Crystal; Symmetry; Case; Theory; Remark; Result; expt.
monoclinic InGa3Al2N6(100) surface; C2, #5; 4.8 Å slab; PBEsol; -; electron affinity 4.4 eV; -
tetragonal PtCu6(101) surface; I4/mmm, #139; 8.0 Å slab; r2SCAN; -; work function 4.6 eV; -
scrutinyite-type SnO2(110) surface; -; 11.0 Å slab; r²SCAN+D3(BJ)-ATM; -; calculated smallest direct gap 1.802 eV; SnO2 (Pbcn): band gap = 3.74 eV (film, optical transmission)
tetragonal Ag8In; I4/mmm, #139; -; PBEsol; -; density of states within about 0.2 eV of the Fermi level 0.275 states/eV per atom; -
orthorhombic Ti12C3ON2; Cmm2, #35; -; PBEsol; -; volume 12 Å³ per atom; -
tetragonal FrLiMgTe2(100) surface; I-4m2, #119; 6.9 Å slab; PBEsol; doubtful: the cells may differ in a second way, such as a distortion that only some of them made, so their differences needn't come from the stated change; ionization potential 4.3 eV; -
monoclinic ordered In0.5Al0.5N; Cm, #8; Si(Al) (site 2 of 3), 1 out of 8; r2SCAN; -; substitution energy 2.0 eV; -
orthorhombic HfSnO4; Cmmm, #65; -; vdW-DF2; -; "shear modulus (Hill average) 89.13 GPa; Young's modulus (Hill average) 228.3 GPa; Poisson's ratio (Hill average) 0.281; longitudinal speed of sound in a polycrystal 6.227 km/s; transverse speed of sound in a polycrystal 3.436 km/s; elastic Debye temperature 481.8 K"; -